r²SCAN+rVV10 predicts that CsK3Sn2Cl8 (P1) has an atomic volume of 30.1 Å³/atom.
r2SCAN gives NaTi3O2N2 (R-3m) a D<sub>calc</sub> of 4.72 g/cc, a formation energy with respect to competing phases of 13 meV/atom, an E<sub>coh</sub> of 6.14 eV per atom and a DOS at the Fermi level of 0.38 per eV per atom.
r2SCAN predicts that LiAlSi<sub>3</sub>O<sub>8</sub> (P-1) has a net magnetic moment μ of 0.00 μ_B/atom.
HSE06 gives NaLi4Mg4Zn6Al5Te20 (I-4) a calculated electronic band gap of 2.73 eV.
r2SCAN predicts that EuZn<sub>7</sub>V<sub>16</sub>O<sub>48</sub> (C2/m) has an E<sub>f</sub> of -2.39 eV per atom.
r2SCAN gives Ca3Si4B12 (Cmmm) (element: Si) a surface energy γ of the lowest-energy face in its most stable termination of 1.02 J m⁻².
HSE06 predicts that LiScU<sub>2</sub>O<sub>4</sub>Cl<sub>8</sub> (C2/m) has a calculated electronic band gap E<sub>g</sub> with SOC included of 3.24 eV.
r2SCAN predicts that MgMnSc<sub>4</sub>Te<sub>8</sub> (F-43m) has a calculated electronic band gap of 0.47 eV.
RPA, on RPBE's structures gives the Ni<sub>3</sub>Ga<sub>2</sub>GeSi<sub>3</sub> (011) surface (Cm) a hydrogen adsorption energy in the random phase approximation of -0.25 eV.
r2SCAN predicts that HfPtAs (F-43m) has an E<sub>f</sub> of -0.76 eV per atom.
r2SCAN gives the WP (10-11) surface (P-6m2) (remark: on the W side of (10−11), with the saddle 0.13 eV below the gas) a r2SCAN H<sub>2</sub>O(g) dissociative chemisorption barrier of 0.00 eV.
r2SCAN predicts that a neutral Ca vacancy defect in CaSn<sub>2</sub>Te<sub>3</sub> (I4/mmm) has a ΔM<sub>tot</sub> per vacancy of 0.00 μB.
r2SCAN gives the InGa<sub>4</sub>Sb<sub>5</sub> (312) surface (I-4) (remark: may be polar) a γ<sub>surf</sub> of 0.62 J m⁻².
r²SCAN+rVV10 gives the Al<sub>2</sub>SbAs (110) surface (Pmn2<sub>1</sub>) a VBM depth below vacuum of 5.32 eV.
r2SCAN gives Ti<sub>2</sub>O<sub>2</sub>N (R-3m) a D<sub>calc</sub> of 4.22 g/cc, a formation energy with respect to competing phases of 140 meV/atom, an E<sub>coh</sub> of 6.60 eV per atom and a DOS at the Fermi level of 0.46 per eV per atom.
When Ag3Ge5P6 (I-43m) is measured, the volume is 19.64 Å³/atom (diffraction). r²SCAN+rVV10 predicts that Ag3Ge5P6 (I-43m) has an atomic volume of 19.6 Å³/atom.
DD-RSH-CAM with spin-orbit coupling gives rhombohedral perovskite LaAlO<sub>3</sub> a calculated lowest direct band-to-band transition energy minus band gap in DD-RSH-CAM of 0.01 eV.
r2SCAN predicts that W<sub>4</sub>Mo<sub>4</sub>Re<sub>3</sub>Si<sub>22</sub> (C2/m) has a net magnetic moment μ of 0.00 μ_B/atom.
PBEsol gives Pa<sub>3</sub>Si (Pm-3m) a shear modulus of 54 GPa and a modulus of elasticity of 142 GPa.
r2SCAN predicts that HfZnGaAl (Pmmm) has a shear modulus of 81 GPa and a modulus of elasticity of 197 GPa.
r2SCAN predicts that the (110) surface of BeAl2SnN4 (I-42m) has a γ<sub>surf</sub> of 2.22 J m⁻².
r2SCAN gives CaHg<sub>5</sub>Zn<sub>2</sub>S<sub>8</sub> (P-42m) a D<sub>calc</sub> of 6.00 g/cc and an E<sub>coh</sub> of 2.57 eV per atom.
r2SCAN predicts that Fe<sub>2</sub>Pd<sub>5</sub>Pt<sub>2</sub> (C2/m) has a net magnetic moment μ of 1.01 μ_B/atom.
learned potential, on a structure that it relaxed and DFT didn't gives the Mo<sub>2</sub>N (0001) surface (P6<sub>3</sub>/mmc) (slab: large) a H adsorption energy from a machine-learned potential (geometry optimized with that potential, not DFT) of -0.58 eV, a N adsorption energy from a machine-learned potential (geometry optimized with that potential, not DFT) of -1.21 eV and a ΔE_H* − ΔE_N* (ML potential, geometry relaxed by the same potential and not by DFT) of 0.63 eV.